DFT results

r²SCAN+rVV10 run on trigonal Na6Ba2CdO6 [P-31m] finished: volume = 15.4 A^3/atom
r2SCAN run on BaBi2S4 [Pnma] finished: volume = 27.5 A^3/atom
r²SCAN+rVV10 run on trigonal SrSn2As2 [P-3m1] finished: volume = 29.1 A^3/atom; vs expt.: SrSn2As2 (R3m): volume = 27.27 Å³/atom (diffraction)
r2SCAN run on monoclinic K2Pd2In [P21/m] finished: volume = 38.2 A^3/atom
r2SCAN run on tetragonal Sc2RuTe2 [I-42d] finished: volume = 23.4 A^3/atom
r2SCAN run on orthorhombic K4Zn4BiP3 [Pmm2] finished: volume = 26.6 A^3/atom
r2SCAN run on orthorhombic PbZrSe3 [Pnma] finished: volume = 26.5 A^3/atom
r2SCAN run on orthorhombic Nb2O5 [Fmm2] finished: volume = 14.2 A^3/atom; vs expt.: Nb2O5 (C2/c): volume = 11.91 Å³/atom (diffraction)